Computed values

Q: What does r2SCAN+U give for LiSr6Cu2O9 (space group Immm, orthorhombic)?
A: The density is 5.14 g/cm³ and the energy above competing phases is 15 meV/atom.

Task: estimate the r2SCAN+U result for Ni3TiO5 (space group C2/m, monoclinic).
Answer: largest atomic moment 1.68 μB, magnetisation 0.00 T and lead of parallel spins over the best other order -71 meV per magnetic atom

Task: estimate the r2SCAN meta-GGA result for Cu2PtRuO5 (space group P2/m, monoclinic).
Answer: density 8.25 g/cm³, energy above competing phases 52 meV/atom, cohesive energy 4.59 eV/atom and states at Fermi level 0.22 per eV per atom

Task: estimate the optB86b-vdW result for W4Sb2Se11 (space group P1, triclinic).
Answer: magnetic moment 0.00 μB per atom

Task: estimate the r2SCAN meta-GGA result for V3CoNi2Si3 (space group Amm2, orthorhombic).
Answer: magnetic moment 0.00 μB per atom

Task: estimate the HSE06+D3 result for K13Cu15Te14 (space group P1, triclinic).
Answer: theoretical band gap 1.82 eV

Q: What does r2SCAN+rVV10 give for CaIn2Sb2 (space group R-3m, rhombohedral)?
A: The density is 5.36 g/cm³, the energy above competing phases is -11 meV/atom, the cohesive energy is 3.17 eV/atom and the states at Fermi level is 0.04 per eV per atom.

Task: estimate the r2SCAN+rVV10 result for PdTe4 (space group P4/mmm, tetragonal).
Answer: formation energy 0.05 eV per atom

Q: What does r2SCAN meta-GGA give for SmMo2Fe10 (space group Immm, orthorhombic) (remark: 4f moments left out)?
A: The magnetic moment is 1.79 μB per atom.
Experiment gives SmMo2Fe10 (alloy, I4/mmm) a saturation moment per atom of 1.045 μB (4.2 K, magnetization against field).

Task: estimate the r2SCAN meta-GGA result for Ba4CoFeN4 (space group P2_1/m, monoclinic).
Answer: formation energy -0.67 eV per atom

Q: What does r2SCAN meta-GGA give for the (321) surface of Ru3Ge7 (space group Im-3m)?
A: The surface energy is 1.32 J/m².

Task: estimate the r2SCAN (on a learned potential's structures, which DFT didn't relax again where its forces were small, with any size correction from that potential's own relaxations) result for Ti2NiB3 (space group Cmcm, orthorhombic) (ion: Ni, by: vacancy, directions: 1).
Answer: migration barrier for Ni by vacancies along the easiest path 1.21 eV

Q: What does r2SCAN with spin-orbit coupling in second variation give for La2Fe11Ir6 (space group R-3m)?
A: The orbital moment of the most magnetic atom in r2SCAN is 0.086 μB.

Q: What does r2SCAN meta-GGA give for Mn4Zn5Ga (space group P4/m, tetragonal)?
A: The density is 7.21 g/cm³, the energy above competing phases is 43 meV/atom, the cohesive energy is 2.40 eV/atom and the states at Fermi level is 0.51 per eV per atom.

Q: What does r2SCAN+rVV10 give for BaAgSb (space group P-6m2, hexagonal)?
A: The formation energy is -0.89 eV per atom.

Task: estimate the r2SCAN+rVV10 result for Hf3P4 (space group P6_3mc, hexagonal).
Answer: volume 19.0 Å³ per atom

Task: estimate the r2SCAN+rVV10 result for Cr2SiSe5 (space group P2_1/m, monoclinic).
Answer: theoretical band gap 0.72 eV

Q: What does HSE06, with r2SCAN's spin-orbit correction give for Bi2Mg10Te7 (space group Imm2, orthorhombic) (light: 520, lifetime: 1, gap: HSE06, bands: semilocal)?
A: The theoretical band gap in the cell is 1.81 eV.

Task: estimate the HSE06 hybrid DFT result for CaAs2O6 (space group P-31m, trigonal).
Answer: theoretical band gap 5.71 eV

Q: What does optB86b-vdW give for Cu8Bi (space group P-31m, trigonal) (spin polarisation off)?
A: The volume is 13.5 Å³ per atom.

Q: What does r2SCAN meta-GGA give for Fe5GeSi4 (space group R-3m)?
A: The magnetic moment is 0.00 μB per atom.

Q: What does r2SCAN meta-GGA give for BaZrF6 (space group Fm-3m, cubic)?
A: The volume is 24.6 Å³ per atom.
Measurements on BaZrF6 (Cmme) find a volume of 15.02 Å³/atom (293 K, diffraction).

Q: What does r2SCAN+U+rVV10 give for NaFeO(SeO3) (space group P2_1/c, monoclinic)?
A: The formation energy is -1.44 eV per atom.

Task: estimate the r2SCAN+U result for ZnMnO2 (space group Pna21).
Answer: magnetic moment 0.00 μB per atom

Q: What does r2SCAN meta-GGA give for CoInSn2 (space group Cmcm, orthorhombic)?
A: The largest atomic moment is 0.89 μB, the magnetisation is 0.00 T, the size of the spin polarisation at Fermi level is 0.00 % and the lead of parallel spins over the best other order is -20 meV per magnetic atom.

Q: What does r2SCAN+rVV10 give for AlPO4 (space group C2, monoclinic)?
A: The formation energy is -2.85 eV per atom.
In the lab, AlPO4 (phase not stated) shows a formation enthalpy of -1733.8 kJ/mol (single crystal, 298 K).

Q: What does r2SCAN+U give for Sr2TiTaO6 (space group P2_1/c, monoclinic)?
A: The bulk modulus is 167 GPa.

Task: estimate the the RPA on formation and cohesion (on r2SCAN's orbitals) result for BaLaYHfO6 (space group P2_1, monoclinic).
Answer: formation energy by the RPA -3.70 eV per atom

Task: estimate the r2SCAN meta-GGA result for SrN2 (space group I4/mmm, tetragonal).
Answer: magnetic moment 0.00 μB per atom

Q: What does r2SCAN meta-GGA give for the (013) facet of ReCoB (space group Pnma, orthorhombic) (spin polarisation off)?
A: The work function is 4.92 eV.

Task: estimate the r2SCAN+rVV10 result for BiRuO5 (space group P-1, triclinic).
Answer: magnetic moment 0.03 μB per atom

Task: estimate the r2SCAN+rVV10 result for Zr2CO6 (space group P-1, triclinic).
Answer: volume 12.4 Å³ per atom